Computed values

Q: What does r²SCAN give for LaPtGa in Pnma (no spin)?
A: The mass density is 10.35 g/cm^3, the cohesive energy is 5.27 eV per atom and the electronic DOS g(EF) is 0.50 per eV per atom.

Q: What does PBE give for FeCr2S4 in P-3m1?
A: The site magnetic moment (max.) is 2.75 μB, the saturation magnetic polarisation Js is 0.19 T, the abs((N_↑ − N_↓)/(N_↑ + N_↓)) at EF is 95 % and the energy of the lowest non-ferromagnetic order relative to the ferromagnetic state is -193 meV per magnetic atom.
Experimentally, FeCr2S4 (Fd-3m) has an ordered moment of 4.2 μB (powder, for Fe, neutron diffraction). Experimentally, FeCr2S4 (spinel, Fd-3m) has a saturation moment per atom of 0.214 μB.

Q: What does r²SCAN give for tetragonal Mn2NiP2 in P-4m2, no. 115?
A: The site magnetic moment (max.) is 3.35 μB, the saturation magnetic polarisation Js is 0.00 T, the abs((N_↑ − N_↓)/(N_↑ + N_↓)) at EF is 0.0 % and the energy of the lowest non-ferromagnetic order relative to the ferromagnetic state is -128.3 meV per magnetic atom.

Task: estimate the r²SCAN result for Ti2Ni5Pt in Ama2.
Answer: mass density 10.04 g/cm^3, decomposition energy (negative if stable) 5 meV per atom, cohesive energy 5.35 eV per atom and electronic DOS g(EF) 0.17 per eV per atom

Task: estimate the r²SCAN result for tetragonal Tc2Al5 in P4/mbm, no. 127.
Answer: formation energy -0.3 eV per atom

Task: estimate the r2SCAN+U result for orthorhombic RbFeO2 in Ima2, no. 46.
Answer: mass density 4.22 g/cm^3

Task: estimate the r2SCAN+rVV10 result for monoclinic BeCN2 in Cm, no. 8.
Answer: mass density 2.26 g/cm^3, decomposition energy (negative if stable) 116 meV per atom and cohesive energy 5.83 eV per atom

Q: What does r2SCAN+U give for tetragonal RuVO5 in P4/n, no. 85?
A: The formation energy is -1.7 eV per atom.

Q: What does HSE06 give for defect pyrochlore CsTaTeO6 in Imma, no. 74?
A: The calculated band gap is 4.1 eV.

Task: estimate the r²SCAN result for hexagonal Gd2CoAl3 in P63/mmc, no. 194.
Answer: bulk modulus B0 79 GPa

Q: What does r2SCAN+U give for FeRuO4 in P21/c?
A: The mass density is 5.81 g/cm^3 and the decomposition energy (negative if stable) is -12 meV per atom.

Q: What does HSE06 give for BN in P63/mmc?
A: The calculated minimum direct energy gap is 6.08 eV.
In the lab, BN (hexagonal (h-BN), P63/mmc) shows a smallest direct gap of 6.45 eV (film, doped, 300 K, photocurrent excitation spectroscopy).